DFT results

We ran r2SCAN on the (110) surface of YNi2Ga5 [Immm] (no spin) and found that its workfunction is 3.7 eV.
We ran r2SCAN on BLi₂O₃Rb [#62] and found that its electronic dielectric permittivity εel (r2SCAN meta-GGA) is 2.54.
When petzite (Ag₃AuTe₂) is calculated with r2SCAN0, the calculated minimum direct band gap is 1.47 eV, the bandgap calculated with spin–orbit coupling (SOC) is 1.40 eV, the ρ is 8.90 g/cm3 and the ΔE vs. competing phases is -18 meV per atom. As measured, Ag3AuTe2 (I4132) has a band gap of 0.58 eV (cubic petzite, powder, 300 K, UV-Vis-NIR diffuse reflectance) and a density of 9.214 g/cm³ (petzite, X-ray).
We ran Boltzmann equation in r2SCAN+U, with Bi's mass set to 65 on AsBiNiO₅ [#2] (temperature: 300, mass of: Bi, mass: 65.0) (remark: without scattering by spins) and found that its Tr(κph)/3 at room temperature from the phonon Boltzmann equation at the r2SCAN+U level, with one atomic species assigned a different mass is 5.95 W m-1 K-1, its lattice thermal conductivity along the most conductive direction at room temperature from the Boltzmann transport equation (r2SCAN+U, atomic mass of one element changed) is 7.04 W m-1 K-1, its r2SCAN+U BTE phonon thermal conductivity κph in the direction of poorest heat conduction at room temperature, with one element's atomic mass changed is 4.55 W m-1 K-1, its lattice thermal conductivity anisotropy ratio κ_max/κ_min at room temperature (BTE, r2SCAN+U, one element's mass changed) is 1.55, its average isotopically pure lattice thermal conductivity at room temperature (BTE, r2SCAN+U, atomic mass of one element modified) is 5.96 W m-1 K-1 and its κ_lat(300 K) along the a axis from the BTE with r2SCAN+U force constants and mass substitution on one element is 6.71 W m-1 K-1.
When ZrMoAl [Cmcm] is calculated with r2SCAN, the mean interband contribution to Im ε between 800 and 2500 nm is 45.6, the average C_abs/V of a small sphere in water (λ = 700–1350 nm) is 3.9 μm² per μm³ and the average C_abs/V of a small sphere in water (λ = 400–700 nm) is 13.6 μm² per μm³.
We ran HSE06 on BiMg₃Sb [#156] and found that its calculated minimum direct band gap is 0.99 eV and its bandgap calculated with spin–orbit coupling (SOC) is 0.00 eV.
We ran HSE06 on wolframite-type scandium tantalate and found that its calculated minimum direct band gap is 5.81 eV.
When NdCu2Si2 [I4/mmm] is calculated with r2SCAN, the middle principal plasma frequency normalised by the highest is 0.97, the α_sol (flat surface) is 46 %, the visible light transmission (VLT) at 10 nm film thickness is 27 %, the Q_LSP (−ε′/ε″) at 633 nm is 0.00, the R at 633 nm is 53 % and the reflectance difference between polarizations at 633 nm is 0 points.
We ran r2SCAN+U on potassium gadolinium molybdate (KGdMo₂O₈) [#2] and found that its modulus of rigidity (G) is 28 GPa and its Young's modulus of elasticity is 70 GPa.
We ran r2SCAN on the (10-13) surface of BaGaGe [P63/mmc] and found that its surface energy γ is 0.6 J m⁻².
We ran r2SCAN on BaO₈V₃ [#11] (remark: without scattering by spins) and found that its lattice thermal conductivity along the a axis at room temperature from the Boltzmann transport equation with r2SCAN is 1.31 W m-1 K-1, its r2SCAN lattice thermal conductivity κL in the b direction at room temperature from the phonon Boltzmann equation is 2.10 W m-1 K-1, its κph ∥ c (300 K, BTE, r2SCAN) is 0.93 W m-1 K-1, its isotopically pure average lattice thermal conductivity at room temperature (r2SCAN, BTE) is 1.44 W m-1 K-1 and its lattice thermal conductivity along the most conductive direction at room temperature (BTE, r2SCAN) is 2.10 W m-1 K-1.
We ran PBEsol, with HSE06's band energies on HgAs2O6 [P-31m] and found that its electron weighted mobility μw (mobility × DOS mass^(3/2)) is 23 cm²/(V s) and its mobility of electrons parallel to the crystallographic c axis is 160 cm²/(V s).
When Ca7Ge3N2 [C2/m] (temperature: 300) is calculated with Boltzmann equation in r2SCAN, the mean fractional phonon linewidth ⟨Γ/ω⟩ at room temperature from r²SCAN is 2.6 % and the Wigner coherence term as a fraction of the total lattice thermal conductivity at room temperature (r2SCAN, Boltzmann transport) is 23.16 %.
When Bi₂Sn₃Te₆ [#166] is calculated with r2SCAN+U, the modulus of rigidity (G) is 18 GPa and the Young's modulus of elasticity is 44 GPa.
We ran r2SCAN on the (103) surface of Pd2CuBe [P4/mmm] and found that its surface energy γ is 1.8 J m⁻².
We ran r2SCAN, with HSE06's ε∞ on O₆Ru₂Sr [#162] and found that its static dielectric constant ε0 is 18.